Benchmark for C6H4LiNO3 (C2/c)

Volume: calculated: r2SCAN+rVV10 10.03 Å³/atom | measured: 10.43 Å³/atom (130 K, diffraction)